compound  symmetry  system  theory  remark  average volume per atom [Å3/atom]  experiment
rhombohedral Bi2O6PbZr  R3, No. 146  -  MACE-MPA-0+D3(BJ) (machine-learned potential)  -  16.0  -
orthorhombic GeSe3Sn3Te  Imma, No. 74  Imma ordering, 50% unlike pairs  PET-OMAD-S (machine-learned potential)  -  26.3  -
HgCrF6  R-3  -  PBEsol  -  13.5  volume = 13.54 Å³/atom (diffraction)
alpha-rhombohedral B  -  -1.6% [11-20] uniaxial strain  MACE-MPA-0 (machine-learned potential)  -  7.1  unstrained B (R-3m): volume = 7.32 Å³/atom (diffraction)
AuCu3-type Ir3U  -  -  TM  -  16.0  volume = 16.28 Å³/atom (diffraction)
trigonal LaSi2SrZn2  P-3m1, No. 164  (0001) in-plane biaxial strain of +2.25%  WC  -  23.1  -
monoclinic C4H12Br4CuN2  C2/c, No. 15  at p = 9 GPa  SevenNet-0+D3(BJ) (machine-learned potential)  doubtful: it relaxed to a cell whose proportions differ from the given one's by over 8%  9.0  -
In2Al5Sb6As  R3m  -3% biaxial strain in the (0001) plane  r2SCAN  -  28.8  -
hexagonal GeSe  P63/mmc, No. 194  -  r2SCAN  -  22.6  GeSe (Pnma): volume = 22.91 Å³/atom (diffraction)
orthorhombic Ge2Pt3SiTi3  Imm2, No. 44  (001) in-plane biaxial strain of -1.6%  MACE-MPA-0 (machine-learned potential)  -  17.5  -
tetragonal Au2Mn  I4/mmm, No. 139  -  PET-OMat-S (machine-learned potential)  -  16.9  -
L10 NiPd  -  -  r2SCAN  -  12.9  -
hexagonal Ni5Pt  P-62m, No. 189  -  PBEsol  -  11.3  -
hexagonal SSc2  P63mc, No. 186  at p = 3 GPa  MS0  -  20.2  -
trigonal BaBi2Se6  P-31m, No. 162  -  PBEsol  -  32.1  -
monoclinic C12H16CdN2O8  C2/m, No. 12  -  r²SCAN+D3(BJ)-ATM  -  9.5  volume = 9.86 Å³/atom (293 K, diffraction)
Pd6NiAl2  Fmmm  -  SevenNet-0 (machine-learned potential)  doubtful: it relaxed to a cell whose proportions differ from the given one's by over 8%  14.4  -
Pt2NiSn  P4/mmm  -  r2SCAN  -  15.2  -
cubic ORa  Fm-3m, No. 225  -  HSEsol  -  22.6  -
triclinic C16H11IO  P1, No. 1  -  HSE06+D3  -  11.2  -
La2Ag3Al  Fmmm  -  r²SCAN+rVV10  -  23.9  -
trigonal As3Ga2In4N3  P3m1, No. 156  -  PBEsol  -  19.7  -
orthorhombic Cu2S4SiZn  Pmn21, No. 31  -  PBEsol  -  17.6  volume = 18.26 Å³/atom (296 K, diffraction)
monoclinic Hf2N2O  C2/m, No. 12  -  CHGNet 0.3.0 (machine-learned potential)  -  12.0  -
trigonal C2Si2Ta3Ti  P3m1, No. 156  -  r²SCAN+SOC  -  13.5  -
tetragonal CaO6Pb2Ti  P4mm, No. 99  -  PET-OMat-S (machine-learned potential)  -  15.1  -
tetragonal O3S  P-421c, No. 114  at p = 2 GPa  rev-vdW-DF2  -  12.3  O3S (Pna21) at ambient pressure: volume = 14.34 Å³/atom (diffraction)
cubic Ba2MgO6Se  Fm-3m, No. 225  -  r2SCAN  -  12.6  -
orthorhombic BaCu2Se4Si  I222, No. 23  -  HSE06  -  25.5  -
orthorhombic Al2Co2Ga2Mn  F222, No. 22  -  PBEsol  -  12.9  -
rhombohedral C6GePb6Sn  R3m, No. 160  -  PBEsol  -  19.6  -
rhombohedral As2Ga4In3P5  R3m, No. 160  (0001) in-plane biaxial strain of -1.5%  PET-MAD-S 1.6 (machine-learned potential)  -  22.8  -